Computed values

VCr11Si24 (F222) by r²SCANh -> calculated VBM–CBM gap 0.34 eV
CsInI2 (P21/m) by hybrid DFT (HSE06) -> calculated VBM–CBM gap 3.30 eV
Mg3Sb2 (P-3m1) by hybrid DFT (HSE06) -> calculated VBM–CBM gap 0.62 eV [measured: band gap 0.82 eV (hexagonal)]
GeS2 (C2/c) by G0W0 with spin-orbit coupling -> calculated VBM–CBM gap 3.24 eV [measured: GeS2 (amorphous): optical gap 3.07 eV]
RaCd2V2O8 (I41/acd) by r²SCAN+U -> calculated VBM–CBM gap 3.32 eV
Mg3HgTe4 (I-42m) by r²SCAN+rVV10 -> calculated VBM–CBM gap 1.92 eV
CaCdO2 (R-3m) by hybrid DFT (HSE06) -> calculated VBM–CBM gap 3.36 eV [measured: Cd0.5Ca0.5O (alloy, Fm-3m): optical gap 2.83 eV]
Ag2ZrTe3 (C2/m) by HSE06 with spin-orbit coupling -> calculated VBM–CBM gap 0.76 eV
orthorhombic dicalcium germanide by G0W0 with spin-orbit coupling -> calculated VBM–CBM gap 0.92 eV
Ba15CaO4F24 (Cm) by DFT (r2SCAN) -> calculated VBM–CBM gap 3.94 eV
Mg2SeS (P-4m2) by hybrid DFT (HSE06) -> calculated VBM–CBM gap 3.84 eV
Cu2CdSnTe2S2 (Fmm2) by hybrid DFT (HSE06) -> calculated VBM–CBM gap 0.53 eV
CuGa3As2Te2 (C2) by HSE06 with spin-orbit coupling -> calculated VBM–CBM gap 0.86 eV
wurtzite-derived Zn2PN3 by G0W0 with spin-orbit coupling -> calculated VBM–CBM gap 4.47 eV [measured: band gap 3.8 eV (powder, 295 K, diffuse reflectance)]
MgZr2In3 (Cmmm) by DFT (r2SCAN) -> calculated VBM–CBM gap 0.00 eV
Ca2SnO4 (dicalcium stannate) (Pbca) by DFT (r2SCAN) -> calculated VBM–CBM gap 3.74 eV [measured: Ca2SnO4 (Pbam): band gap 5.05 eV]
Pd5AlP (P4/mmm) by DFT (r2SCAN) -> calculated VBM–CBM gap 0.00 eV
Cd7ZnTe8 (F-43m) by G0W0 with spin-orbit coupling -> calculated VBM–CBM gap 1.51 eV
MgAg4In (C2/m) by DFT (r2SCAN) -> calculated VBM–CBM gap 0.00 eV
PdSeO3 (palladium(II) selenite) (P21/m) by r²SCAN+rVV10 -> calculated VBM–CBM gap 1.38 eV [measured: PdSeO3 (P21/m): optical gap 2.71 eV (nanostructure, 2 layers, UV-vis absorption)]
RbSmGeSe4 (P212121) by hybrid DFT (HSE06) (remark: 4f levels left out) -> calculated VBM–CBM gap 2.54 eV [measured: band gap 2.2 eV]
β-stannous sulfide by hybrid DFT (HSE06) -> calculated VBM–CBM gap 0.58 eV [measured: SnS (α, herzenbergite): band gap 1.1 eV (bulk)]
As2S3 (arsenious sulfide) (P-1) by HSE06+D3 -> calculated VBM–CBM gap 2.49 eV [measured: As2S3 (amorphous): optical gap 2.3 eV (approximate one-photon absorption edge)]
RbTmBr4 (C2/c) by hybrid DFT (HSE06) (remark: 4f levels left out) -> calculated VBM–CBM gap 5.38 eV
La3YSc4O12 (Pm) by hybrid DFT (HSE06) -> calculated VBM–CBM gap 5.92 eV
Ba24MnZr5O36 (P-3) by hybrid DFT (HSE06) -> calculated VBM–CBM gap 3.78 eV
Sn2Sb2Te4Se (P-3m1) by HSE06+D3 -> calculated VBM–CBM gap 0.14 eV
KTbPdO3 (C2/m) by hybrid DFT (HSE06) (remark: 4f levels left out) -> calculated VBM–CBM gap 2.49 eV
Ta2BS (P63/mmc) by r²SCAN+rVV10 -> calculated VBM–CBM gap 0.00 eV
β-LiErO2 by hybrid DFT (HSE06) (remark: 4f levels left out) -> calculated VBM–CBM gap 5.81 eV
Ca2P6O17 (P21) by DD-r²SCANH -> calculated VBM–CBM gap 10.30 eV
InSiS3 (R-3) by DD-r²SCANH with spin-orbit coupling -> calculated VBM–CBM gap 2.62 eV